Calculated properties

At the PBEsol level, D022 VPd3 [I4/mmm, #139] shows an a of 3.819 Å, a c lattice constant of 7.714 Å, a density of 10.93 g/cm3, an average nearest-neighbour interatomic distance of 2.700 Å and a separation of the closest pair of atoms of 2.700 Å. Measurements on it find a = 3.847, c = 7.753 Å (diffraction).
According to optB88-vdW, a neutral Zr vacancy in ZrTiN2 [R-3m] (28-atom cell, from the pure elements) (remark: doubtful: it includes the strain energy of another functional's geometry) has a defect formation energy of 2.2 eV.
According to WC, Al5InPAs5 [Pm, #6] has a theoretical energy gap of 1.2 eV.
At the PBEsol level, a neutral V_P center in ordered In0.5Al0.5P0.5Sb0.5 [P3m1, #156] (36-atom cell) shows a mean outward relaxation of the nearest neighbours around the defect of -0.338 Å and a maximum host-atom displacement of 0.738 Å.
According to LDA, PtAsF [P3m1, #156] (remark: doubtful: it includes the strain energy of another functional's geometry) has a formation energy of -0.8 eV/atom.
According to LDA, a sheet of monoclinic InSe [C2/m] (2 layers) has a conduction band minimum below the vacuum level of 4.1 eV. As measured, InSe (layered, R3m) has an electron affinity of 4.45 eV (few layers).
At the SCAN level, ordered HfSn0.5Ge0.5O4 [Immm, #71] shows a harmonic average of the effective mass of holes over crystal directions of 1.697 m₀.
According to PBE, a 2D sheet of Zn4PbGe3O8 (remark: doubtful: the cell and its end members may not have kept one structure) has an alloy formation energy referenced to the corresponding ZnPbO2 and ZnGeO2 sheets of -19.26 meV per atom.
At the PBEsol level, PtLi2H2 [I4/mmm, #139] shows an average volume per atom of 10 Å³/atom.
According to LDA, cubic Rb2PtI6 (1 1 1) (19.3 Å film) (remark: doubtful: it includes the strain energy of another functional's geometry) has a surface energy of 0.1 J m⁻².
At the PBE level, ordered ZrGe0.5Si1.5N4 [Pm, #6] (remark: doubtful: the cell and its end members may not have kept one structure) shows a ΔE_mix vs. Pm Ge3Si3N8 and Pm Zr3Si3N8 of -7.854 meV per atom.
According to PBEsol, a neutral Hg_i center in KHg2 [Imma, #74] (24-atom cell) has an electronic density of states near the Fermi level (within about 0.4 eV) of 0.451 states/eV per atom.
According to PBE, the (101) surface of LaRu2P2 [I4/mmm] (7.5 Å film) (remark: doubtful: it includes the strain energy of another functional's geometry) has a surface energy of 1.5 J m⁻².
At the PBE level, a neutral As-on-Al antisite in InAlBAs3 [P3m1] (24-atom cell) shows a mean outward relaxation of the nearest neighbours around the defect of 0.128 Å and a maximum host-atom displacement of 0.186 Å.
At the PBEsol0 level, a neutral Te_i center in CdMnTe2 [Cm, #8] (32-atom cell) shows a theoretical largest spacing between adjacent energy levels near the Fermi level of 1.286 eV, a theoretical energy of the lowest unoccupied state relative to the highest occupied state of 1.286 eV, a total magnetization of the cell of 0.000 μB and a max. atomic spin moment ms of 4.430 μB. As measured, undoped CdMnTe2 (alloy, F-43m) has a band gap of 2.2 eV (293 K, optical absorption edge).
According to PBEsol, ordered Ge0.1Si0.9 [Cm, #8] has an average volume per atom of 20 Å³/atom.
At the PBEsol level, a 2D sheet of Ta3Br8 (remark: doubtful: the average over energy may be far from the value at the Fermi level itself, and can even change the other way) shows an electronic density of states near the Fermi level (within about 0.4 eV) of 0.255 states/eV per atom.
At the PBEsol level, In substituting for Zn (site 1 of 2) in 4H-ZnS [P63mc] (25% In) shows an a of 3.825 Å, a c lattice constant of 13.41 Å, a mean distance between the dopant and its 4 nearest neighbours of 2.644 Å and a volumetric strain based on volume per atom of 10.35 %.
According to PBEsol, SrCaMg2O8 [P-1] has an effective mass of electrons of 1.72 m₀.
According to PBE+D3(BJ), a 2D sheet of Janus PtSSe [P3m1, #156] (4 layers) has an average nearest-neighbour interatomic distance of 2.448 Å, a geometric thickness (center to center of the outermost atoms) of 16.85 Å and an average spacing between neighboring layers of 4.774 Å.
According to r2SCAN, a Pb_Al center in TiCo4Al [F-43m, #216] (1 in 4) (remark: doubtful: it includes the strain energy of another functional's geometry) has a substitution energy of -0.3 eV.
According to PW91, Li substituting for C in a sheet of C (1 in 32) (remark: doubtful: the moment doesn't fit the electron count, so bands are partly filled on this k-mesh) has a total magnetization of the cell of 2.556 μB and a max. atomic spin moment ms of 0.246 μB.
At the PBE level, Ta substituting for Ti (site 2 of 2) in ZrTi3O8 [C222] (16.7% Ta) (remark: doubtful) shows a total magnetization of the cell of 0.203 μB and a max. atomic spin moment ms of 0.046 μB.
At the PBE level, Ga2Al2GeO8 [Cm] shows an a of 12.16 Å, a b of 2.995 Å and a c lattice constant of 9.389 Å.